Compound & Space group & Case & Theory & Result & measured \\
\hline
O6ReV & P2_1, #4 & - & HSE06 & calculated energy band gap 2.8 eV & - \\
BiTe3Y & P3m1, #156 & gap: HSE06, wavelength: 589, thickness: 500 & r2SCAN with independent particles and HSE06's gap, at 589 nm & refractive index at 589 nm 4.53; birefringence Δn at 589 nm 0.056 & - \\
Sn3As4 & P-43m & - & r2SCAN+rVV10 & atomic volume 28 Å³ per atom & - \\
F2Sn & I4mm, #107 & - & optB86b-vdW & atomic volume 17 Å³ per atom & F2Sn (P212121): volume 18.11 Å³/atom (diffraction) \\
Ba7I6O4 & C2/m, #12 & - & HSE06 & calculated smallest valence-to-conduction band separation at the same k-point 2.56 eV & - \\
MnPd2As & I4/mmm & - & r2SCAN & atomic volume 15 Å³ per atom & - \\
Cl6ReV & P-31m, #162 & element: V & r2SCAN+U+V (U and V by linear response) & maximum local magnetic moment (r2SCAN+U+V) 2.45 μ_B & - \\
Ca2Ge2Si & I41/amd & - & r2SCAN & formation energy -0.5 eV per atom & - \\